Simulation summary

Calculations on tetragonal MgAl<sub>2</sub>S<sub>4</sub> in P-42m with GGA-PBEsol yield a calculated bandgap of 2.83 eV. In the lab, MgAl2S4 (Pnma) shows a band gap of 4.33 eV (single crystal, 13 K, optical absorption).